Simulation summary

r2SCAN+rVV10 predicts that K2CdCl4 in Cmmm has a volume of 32 Å³ per atom.
r²SCAN gives intermetallic Pt3Cd in I4/mmm a volume of 16 Å³ per atom.
HSE predicts that LiAgO2 in Pmna has a volume of 12 Å³ per atom.
Experimentally, BaYCo2O5 (P4/mmm) has a volume of 12.61 Å³/atom (diffraction). r2SCAN+U+rVV10 predicts that barium yttrium cobalt oxide (BaYCo2O5) in P4/mmm has a volume of 12 Å³ per atom.
When MnO (Fm-3m) is measured, the volume is 10.98 Å³/atom (diffraction). r2SCAN+rVV10 predicts that MnO in I-4m2 has a volume of 13 Å³ per atom.
HSE predicts that NaPS3 in R-3 has a volume of 19 Å³ per atom.
r²SCAN predicts that ruthenium vanadium antimonide (Ru2VSb) in Fm-3m has a volume of 15 Å³ per atom.
r²SCAN gives hafnium niobium tin boride (HfNbSnB) in P-6m2 a volume of 17 Å³ per atom.
In the lab, NaPF6 (Fm-3m) shows a volume of 13.79 Å³/atom (diffraction). r²SCAN gives sodium hexafluorophosphate in Cmc2_1 a volume of 12 Å³ per atom.
r²SCAN gives Pd2GaSn in P21 a volume of 17 Å³ per atom.
r2SCAN+rVV10 predicts that LuSiH4Cl3 in R-3 has a volume of 21 Å³ per atom.
r²SCAN gives calcium nickel rhenium oxide (Ca2NiReO6) in P2_1/c a volume of 11 Å³ per atom.